Calculations on Rb2HfI6 in R-3 with TASK yield a theoretical smallest direct gap of 3.207 eV.
When BaMn2Bi2 (ThCr2Si2-type, I4/mmm) at ambient pressure is measured, the ordered moment is 3.83 μB (single crystal, for Mn, 4 K, single-crystal neutron diffraction). With HSE, we obtain for BaMn2Bi2 in I4/mmm (P = 1 GPa) a theoretical smallest direct gap of 0.839 eV and a largest spin moment on one atom of 4.577 μB.
With r²SCAN0, we obtain for Rb2K2BeAsP in R3m (-3% [11-20] uniaxial strain, lateral dimensions fixed) a theoretical smallest direct gap of 2.492 eV.
With GW (G₀W₀@r²SCAN), we obtain for AlGeO3 in P-31m (at 2.5 GPa) a theoretical smallest direct gap of 6.448 eV.
Calculations on ZrGe2O6 in P-31m (+4.5% shear, axes [11-20] and [0001]) with HSE yield a theoretical smallest direct gap of 5.369 eV.
With HSE, we obtain for RbAlSiO4 in I-4 (on the lattice of KAlSiO4) a theoretical smallest direct gap of 6.491 eV.
As measured, unstrained Na3InP2 (P21/c) has a band gap of 1.37 eV (powder, UV-Vis reflectance). Calculations on Na3InP2 in Ibam (-1% biaxial strain in the (001) plane) with HSE yield a theoretical smallest direct gap of 1.560 eV.
Calculations on Hg2Mg4SeTe5 in P3m1 (-1.6% uniaxial strain along [11-20]) with GW (G₀W₀@r²SCAN) yield a theoretical smallest direct gap of 0.747 eV.